Computed values

Within PBEsol, nickel beryllide in Pm-3m, cubic is found to have a cell volume per atom of 9 Å³/atom. Within PBE+U, Tl5MnF9 in Pmc21 is found to have a cell volume per atom of 20 Å³/atom. Al2CuAg in R3m, rhombohedral was studied in EAM (force field) (remark: doubtful: it relaxed to a cell whose proportions differ from the given one's by over 8%), where its cell volume per atom equals 16 Å³/atom. Ge13Si in R3m (-3% biaxial strain in the (10-10) plane) was studied in Tersoff (force field), where its cell volume per atom equals 21 Å³/atom. PtAu in R-3m was studied in MACE-MPA-0 (machine-learned potential), where its cell volume per atom equals 17 Å³/atom. Within PBE, V2SrC2 in P4mm, tetragonal (ferromagnetically ordered) is found to have a cell volume per atom of 17 Å³/atom. Within PET-OMAD-S (machine-learned potential), SnIn2Ca in P4/mmm, tetragonal is found to have a cell volume per atom of 25 Å³/atom. 2H-InCuO2 in P63/mmc (at 3 GPa) was studied in PBEsol, where its cell volume per atom equals 13 Å³/atom. Measurements on InCuO2 (R-3m) at ambient pressure find a volume of 13.60 Å³/atom (diffraction).